Computed values

VSi2 (P6_222), (10-11)-oriented surface, outer planes as cut: V/VSi/Si/Si2 at depths of 0.0/0.6/1.1/1.7 Å by RPBE//rev-vdW-DF2 (remark: not checked against measurements) -> surface energy (at mid-range chemical potentials) 2.6 J/m²
CuH_ads → Cu_ads + H_ads on the (111) surface of copper by harmonic transition-state theory on RPBE//rev-vdW-DF2 -> log10 of the forward rate constant in s⁻¹ (200 °C) 12.1, log10 of the forward rate constant in s⁻¹ (300 °C) 12.2, log10 of the forward rate constant in s⁻¹ (400 °C) 12.2, log10 of the backward rate constant in s⁻¹ (300 °C, per site at unit coverages) 10.3
amorphous InGaZnO4 generated with a cooling rate of 270 K/ps, Ga atom (neighbours O at 1.87, 1.90 and 1.91 Å; nearest metal Zn at 2.81 Å; 1.32 Å from the defect) with the most spin in its sphere at an O vacancy (charge +1; the missing O was bonded to 2 In and 1 Ga; nearest metals Ga at 1.3 Å, In at 2.3 Å, In at 3.0 Å, Zn at 3.1 Å and Zn at 3.6 Å) by LAK on r2SCAN geometries (remark: a learned potential made the glass; it may ionize in a larger cell; this form is never the stable one in HSE06) -> net s spin on the atom (in its PAW sphere) 0.156 electrons, net p spin on the atom (in its PAW sphere) 0.111 electrons, net d spin on the atom (in its PAW sphere) -0.006 electrons
GaN, Ga-site Ca, defect charge -1, conc. 1E20 cm-3, temp. 300 K, relaxation-time approx., w/o free-carrier scattering by r2SCAN + T-matrix and Boltzmann transport (remark: this method missed its lab check on dopants that give free carriers; the defect's scattering is probably a little low) -> phonon frequency (below which 50% of the heat is carried) 2.5 THz, phonon mean free path (below which 50% of the heat is carried) 320 nm
SiH3N(CH3)2/PtSi(011), Si-terminated, axes b < a < c by rev-vdW-DF2 (remark: this method missed its lab check) -> adsorption energy (negative if bound) -1.39 eV, formation energy (against CH4(g), NH3(g), SiH4(g) and H2(g)) 0.23 eV
free-standing (010) slab of antipolar orthorhombic (Pbca) HfO2 with 5 cation layers, hkl relative to a 10.0 Å × 5.2 Å × 5.0 Å cell, unpassivated by r2SCAN+rVV10 (remark: not checked against measurements) -> spacing between cation layers 1 and 2 (counted from the surface, mean of both faces) 2.499 Å, spacing between cation layers 2 and 3 (counted from the surface, mean of both faces) 2.625 Å
bilayer of GaSe-type In2SSe (S-In-In-Se from the bottom) on InSe in AbbA AbbA stacking, site letters run upward, cations lowercase and anions uppercase, layers constrained to equal in-plane lattice constants by rev-vdW-DF2 (remark: not checked against measurements; sensitive to the choice of valence shells) -> energy relative to AbbA BccB stacking 91.95 meV per unit cell, interlayer spacing between the facing atomic planes 3.738 Å
clean Mo(110) surface, Zr atom (bonded to 3 N and 5 C) of intact adsorbed ZrCp(NMe2)3, adsorption density 0.89 nm⁻² by RPBE ΔSCF on r2SCAN+rVV10 geometries (remark: not checked against measurements; less sure for a transition metal in a compound) -> core-level Zr 3d5/2 binding-energy shift (relative to Zr bonded to 3 N and 5 C in gaseous ZrCp(NMe2)3, after adding the adsorbate-free surface's work function) -0.59 eV
ZrO2/SiO2 on Si(001), model's 24 O atoms bonded to two Si in the amorphous SiO2 on the channel's upper face in a stack by PBEsol on HSE06 geometries (remark: atoms' shifts narrowly missed their lab check; one small model of the interface) -> mean initial-state O 1s binding-energy shift (relative to the mean line inside the amorphous SiO2 on the channel's upper face) -0.01 eV, lowest initial-state O 1s binding-energy shift (relative to the mean line inside the amorphous SiO2 on the channel's upper face) -0.22 eV, highest initial-state O 1s binding-energy shift (relative to the mean line inside the amorphous SiO2 on the channel's upper face) 0.37 eV
NiAl (Pm-3m), CsCl-type by DFT (r2SCAN) -> volume 12 Å³ per atom [experiment: volume = 11.96 Å³/atom (diffraction)]
aqueous conversion of [Ru(C2O4)(H2O)4]⁺ (octahedral, doublet, ligand bound by 2 carboxyl O) to [Ru(C2HO4)(OH)(H2O)4]⁺ (octahedral, doublet, ligand bound by 1 carboxyl O, protonated at carboxyl O), balanced by liquid water; ligand, in any protonation state: oxalate by PBE0-D3(BJ)/SMD//B3LYP-D4 with no outer waters (remark: not checked against measurements) -> standard Gibbs energy change at 25 °C 26.9 kJ/mol
Si-doped t-HfO2 (P42/nmc, 6.25% Si on cation sites), epitaxially strained to the (111) plane of the polar phase at -2% biaxial strain, in its own lowest-energy orientation, single Hf30Si2O64 SQS by DFT (LDA) (remark: the same calculation in r2SCAN+rVV10 missed its lab check; the tetragonal cell is distorted, and is tetragonal only on average) -> energy relative to the polar Pca21 film -57.0 meV per formula unit
Ag(111) surface carrying 20.8 adsorbed chlorine atoms per nm², with no termination before adsorption, lateral cell area of 0.86 nm² by rev-vdW-DF2//r2SCAN+rVV10 (remark: a rebuilt layer, which a real surface needn't reach; r2SCAN+rVV10 missed its lab check on level shifts) -> work function 5.92 eV, change in work function from the unmodified surface 1.18 eV
slab model of the monoclinic Hf0.5Zr0.5O2 (-101) surface (P21/c, free-standing, 8 cation layers), Hf/Zr in alternate layers, double-sided adsorption, 3 NH3 per side, cell area 35 Å² by r2SCAN+rVV10 (remark: not checked against measurements) -> mean Bader charge of O bound to 3 cations (at the surface) -1.31 e, mean bond length of OH bound to 1 cation (at the surface) 2.04 Å, mean Bader charge of OH bound to 1 cation (at the surface) -0.70 e
hydroxylated α-Al2O3(0001), with 15.3 bridging OH per nm², reaction O-H* + SiH(NMe2)3 → O-SiH(NMe2)2* + HNMe2 (first ligand exchange), 1.37 nm² cell by HSE06-D3(BJ)//r2SCAN+rVV10 (remark: r2SCAN+rVV10 missed its lab check on barriers; a more strongly bound state lies off this path) -> activation barrier (from the adsorbed state) 1.48 eV, overall barrier (largest rise from any state to a later one, desorption included) 1.48 eV
an adlayer of CH3C on Si-terminated IrSi(011) (axes b < a < c), 1.57 nm² cell by RPBE//rev-vdW-DF2 (remark: not checked against measurements; the surface itself rearranges; lies above a mixture of thinner and denser layers in rev-vdW-DF2) -> mean formation energy per adsorbate (8.3 per nm², against CH4(g) and H2(g)) 3.28 eV
PtAl (P2_13), freestanding 1.22 nm thick membrane with (100) surface orientation, made, thickness: 10 atomic layers, termination on both faces: Al/Pt cut 0.92 Å above the next Al/Pt layer, temperature: 300 K, current direction: more conductive in-plane <100> by PBEsol on rescaled r2SCAN geometries (remark: not checked against measurements) -> ballistic conductance per width 5.11 G₀/nm, ballistic conductance per cross-sectional area 0.326 ×10¹⁵ S/m², ratio to the bulk's ballistic conductance per area 1.56, ratio to the bulk's conductivity (at the same constant relaxation time) 1.46
third intermediate in the aqueous cleavage of the Ge-O bond of GeF3-OSiH3 (a cluster model of SiGe's oxide) by HF2⁻, 3 further explicit waters, etchant at 1 mol/L, associative path; at this point: adduct by B3LYP-D4/C-PCM -> Ge-O distance (bond to the leaving group) 1.970 Å
CuAl2 (I4/mcm), interstitial-interstitial C–N complex, θ-phase supercell with 96 lattice sites by DFT (r2SCAN) (remark: not checked against measurements) -> binding energy (of the most stable configuration found, positive if they attract) 0.275 eV
hydroxylated (101) face of α-cristobalite SiO2 with 4.9 OH nm⁻² present as single silanols, band of the Si-O stretch of OH bonded to Hf and Si (mixed with the motion of the slab's own bonds; one mode per cell) at the reacting site after the step O-HfCl3* + NH3 → O-HfCl2(NH2)* + HCl (earlier: HfCl4 binds at O-H and loses Cl as HCl), lateral cell size 1.6 nm² by r2SCAN+rVV10 (remark: such values missed their lab check in r2SCAN+rVV10; the product may have lower forms) -> harmonic wavenumber 836 cm-1, harmonic wavenumber with D in place of H 852 cm-1
tetragonal ZrO2 in P42/nmc with Si on 12.5% of cation sites, dopants filling adjacent cation planes in sequence, normal to c of the polar phase, Zr28Si4O64 supercell, zero stress by r2SCAN+rVV10 -> mean Bader charge of Si 3.31 e, mean Bader charge of Zr 2.70 e, mean Bader charge of O -1.39 e
the gas-phase dissociative electron attachment e⁻ + P(OEt) → P + OEt⁻ by r2SCAN-D4//ωB97X-D3(BJ) (remark: not checked against measurements) -> thermochemical threshold energy at 0 K 1.69 eV
CH3C(C)CH2/RuAl(100) (Al-terminated) by r2SCAN+rVV10//rev-vdW-DF2 (remark: the same calculation in rev-vdW-DF2 missed its lab check) -> formation energy (against CH4(g) and H2(g)) 4.64 eV
amorphous In-Ga-O with In:Ga = 2:1, Ga atom (bonded to 5 O; to 4 O without the defect; 2.52 Å from the defect) at interstitial H (charge +1; as a hydroxyl; nearest metals Ga at 2.3 Å, Ga at 2.5 Å, In at 2.7 Å, In at 3.1 Å and In at 3.3 Å) by DFT (r2SCAN) (remark: not checked against measurements; a learned potential made the glass; includes a lasting rearrangement of the glass; without the cell's charged background, about 0.2 eV higher per unit of positive charge; with the core hole its sign may differ) -> initial-state Ga 1s binding-energy shift (relative to its element's mean in the defect-free film) 0.26 eV, initial-state Ga 1s binding-energy shift (relative to the same atom without the defect) 0.00 eV